Calculated properties

- Zn<sub>3</sub>STe<sub>2</sub> (space group Cm, monoclinic): DFT (PBE) average volume per atom 26.2 A^3/atom
- 4H hexagonal Ag: SCC-DFTB (tight binding) average volume per atom 19.3 A^3/atom; vs experiment: volume 18.04 Å³/atom (diffraction)
- ordered Cs<sub>2</sub>Sn<sub>0.5</sub>Ge<sub>0.5</sub>I<sub>5.5</sub>Cl<sub>0.5</sub> (space group Cm, monoclinic): r2SCAN meta-GGA average volume per atom 44.4 A^3/atom
- ordered LiBr<sub>0.5</sub>Cl<sub>0.5</sub> (space group P4/mmm, tetragonal): r2SCAN meta-GGA average volume per atom 18.8 A^3/atom
- BiNbO<sub>4</sub> (space group Pmn2<sub>1</sub>, orthorhombic): DFT (PBEsol) average volume per atom 13.9 A^3/atom; vs experiment: BiNbO4 (P-1): volume 13.55 Å³/atom (diffraction)
- IrPt (space group P4/mmm): PET-OMAD-S (machine-learned potential) average volume per atom 14.5 A^3/atom
- orthorhombic MgSiO<sub>3</sub> perovskite: DFT (PBEsol) average volume per atom 8.2 A^3/atom; vs experiment: volume 8.12 Å³/atom (diffraction)
- ZrO<sub>2</sub> (space group Pnma, orthorhombic): rigid-ion Morse (force field) average volume per atom 22.0 A^3/atom; vs experiment: ZrO2 (P21/c): volume 11.74 Å³/atom (diffraction)
- gamma-Bi<sub>2</sub>Sn<sub>2</sub>O<sub>7</sub>: DFT (PBE) average volume per atom 14.1 A^3/atom
- CsCl-type LiAg (space group Pm-3m, cubic): DFT (PBE) average volume per atom 16.0 A^3/atom; vs experiment: volume 15.90 Å³/atom (diffraction)
- MnCo3 (space group Pm-3m): DFT (PBE) (remark: doubtful: the run may have ended in a false, metastable or unconverged electronic or spin state) average volume per atom 10.3 A^3/atom
- α-WSi<sub>2</sub>: DFT (PBEsol) average volume per atom 13.4 A^3/atom; vs experiment: volume 13.48 Å³/atom (diffraction)